Simulation summary

Compound; Symmetry; Theory; Result; measured
C6H8CdCl2N2; P21/m, No. 11; r2SCAN+rVV10; conduction-band effective mass 0.85 m₀; -
Ir3NiMg2Ge4; P-4m2, No. 115; DFT (r2SCAN); "L* 81; CIELAB a* (+ red, − green) -4; CIELAB b* 6; C* value in CIELAB color space 7"; -
Sc7BCl12; R3, No. 146; hybrid DFT (HSE06); "max abs(m) in Sc atomic spheres 0.45 Bohr magnetons; max abs(m) in B atomic spheres 0.12 Bohr magnetons"; -
YRhAg; P63/mmc; DFT (r2SCAN); "closest Ag–Ag contact distance 2.81 Å; shortest Y–Rh distance 2.81 Å"; -
MnPSe3 (manganese phosphorus triselenide); C2/m, No. 12; hybrid DFT (HSE06); theoretical min. direct gap 2.35 eV; MnPSe3 (R-3): band gap 2.29 eV (295 K, optical transmission)
C3H10CdCl2O2S; Pna21; r2SCAN+rVV10 shifted to the HSE06 gap; "n (E ∥ a, λ = 589 nm) 1.68; refractive index along the b axis at 589 nm 1.67; refractive index at 589 nm for light polarized along c 1.67"; -
Ta2PtTe6; C2/m; r2SCAN+rVV10; "modulus of elasticity in shear 14.8 GPa; E-modulus 39.4 GPa; ν 0.33; crystallographic density D_x 8.92 g/cm³; bulk modulus B 35.2 GPa; universal elastic anisotropy index 3.6"; -
SnPt4Sb3; Pmm2, No. 25; DFT (r2SCAN); Fermi-level density of states 0.38 per eV per atom; -